Simulation summary

CoNi (No. 129)
functional: PBEsol+SOC
density of electronic states g(E) within roughly 0.2 eV on either side of the Fermi level: 1.109 states/eV per atom
highest spin moment of any atom: 1.632 Bohr magnetons
maximum absolute m_orb over all atomic sites: 0.071 Bohr magnetons
experiment: CoNi (Fm-3m): ordered moment = 1.8 μB (for Co, neutron diffraction)

CeIrAl4Ga2 (P4/mmm)
functional: mBEEF
remark: doubtful: a missing or small moment may come from starting with too little spin, or none
density of electronic states g(E) within roughly 0.2 eV on either side of the Fermi level: 0.774 states/eV per atom

MnGeO3 (No. 63)
functional: DFT (PBEsol)
remark: not the ground state
volume: 10 Å³/atom
experiment: MnGeO3 (Pbca): volume = 12.07 Å³/atom (diffraction)

Bi2O2Te (No. 139), +1% uniaxial strain along [110]
functional: DFT (PBEsol)
volume: 20 Å³/atom

Sr3ZnO4 (Amm2)
functional: HSE06 hybrid DFT
calculated E_g (direct): 3.355 eV
median photon energy of the optical transitions: 9.750 eV

LuHI2 (No. 194), +1.6% uniaxial strain along [11-20], other dimensions held
functional: HSE06+D3
remark: doubtful: the cell may not be fully relaxed
tension-positive uniaxial stress: 1.217 GPa

ThSi2-type YSi2 (I41/amd), -0.5% biaxial strain in the (110) plane
functional: DFT-LDA
density of electronic states g(E) within roughly 0.2 eV on either side of the Fermi level: 0.396 states/eV per atom
elastic strain energy: 0.613 meV/atom
mean in-plane stress σ_∥ (positive = tensile): -1.014 GPa

GaAl4AsSb4 (No. 44)
functional: revTPSS
m_e*: 0.11 m_0

C4Te6 (No. 14), at 4 GPa
functional: SCAN+rVV10
volume: 23 Å³/atom

CdCu2I4 (No. 121)
functional: HSE06 hybrid DFT
calculated E_g (direct): 2.660 eV
Voigt–Reuss–Hill shear modulus: 8.94 GPa
Young's modulus E in the Hill approximation: 22.75 GPa
elastic stiffness c11: 24.49 GPa
elastic stiffness c12: 14.31 GPa
elastic stiffness c13: 12.48 GPa

MnCu4Al5 (No. 123), on the lattice of MnCu4Zn5
functional: DFT-LDA
density of electronic states g(E) within roughly 0.2 eV on either side of the Fermi level: 0.426 states/eV per atom
highest spin moment of any atom: 1.841 Bohr magnetons

La4Zn2In (R-3m)
functional: DFT (PBEsol)
bulk elastic modulus: 41 GPa

Cr3W6Mo2 (C2/m)
functional: r2SCAN meta-GGA
lattice parameter along the a axis: 27.75 Å
unit cell dimension b: 4.355 Å
c-axis length: 2.695 Å
ρ: 14.82 g cm⁻³
average nearest-neighbor distance: 2.647 Å
conventional-cell β: 93.78 deg

Hf2Pd3Au4 (No. 12), +2.4% uniaxial strain along [010]
functional: HSE06 hybrid DFT
calculated band gap E_g: 0.0 eV

Sc2Ti2BiSb (No. 63)
functional: r2SCAN meta-GGA
ρ: 6.645 g cm⁻³
average nearest-neighbor distance: 2.911 Å
lattice parameter along the a axis: 5.760 Å
unit cell dimension b: 15.55 Å
c-axis length: 5.761 Å

PdRu6Sn4 (No. 156), at 3 GPa
functional: DFT-LDA
density of electronic states g(E) within roughly 0.4 eV on either side of the Fermi level: 0.999 states/eV per atom
highest spin moment of any atom: 0.000 Bohr magnetons
electron spin polarization in an energy window around E_F: -1.57 %

monoclinic Ba2BiTaO6, +0.75% uniaxial strain along [001]
functional: DFT (PBEsol)
median photon energy of the optical transitions: 6.283 eV
elastic strain energy: 0.409 meV/atom
tension-positive uniaxial stress: 1.246 GPa

NpAs (Fm-3m)
functional: r2SCAN meta-GGA
density of electronic states g(E) within roughly 0.2 eV on either side of the Fermi level: 1.560 states/eV per atom
average v_F: 1.085 10⁵ m/s
electron spin polarization in an energy window around E_F: 89.65 %
highest spin moment of any atom: 3.547 Bohr magnetons
experiment: ordered moment = 2.5 μB (for Np, 4.2 K)

ilmenite ZnSnO3
functional: DFT (PBEsol)
Voigt–Reuss–Hill shear modulus: 46.06 GPa
Young's modulus E in the Hill approximation: 126.3 GPa
elastic stiffness c11: 293.8 GPa
elastic stiffness c12: 150.2 GPa
elastic stiffness c13: 99.96 GPa

V3Nb3Ge2Si (P-62m), no spin
functional: r2SCAN meta-GGA
volume: 15 Å³/atom

C8H6N2S6 (No. 14), at 1.5 GPa
functional: TASK
m_e*: 0.51 m_0

CrSi2 (No. 70), +2.25% shear strain between [010] and [100]
functional: HSE06 hybrid DFT
remark: doubtful
calculated band gap E_g: 0.7 eV
experiment: unstrained CrSi2 (P6222): band gap = 0.3 eV (300 K)

Hf3PtTe8 (No. 164)
functional: r2SCAN+D3(BJ)
density of electronic states g(E) within roughly 0.4 eV on either side of the Fermi level: 0.231 states/eV per atom

Hf2Ni3Cu3 (No. 155)
functional: MACE-MPA-0 (machine-learned potential)
Voigt–Reuss–Hill shear modulus: 29.54 GPa
Young's modulus E in the Hill approximation: 83.14 GPa
elastic stiffness c11: 179.7 GPa
elastic stiffness c12: 115.3 GPa
elastic stiffness c13: 142.9 GPa
elastic stiffness c33: 206.9 GPa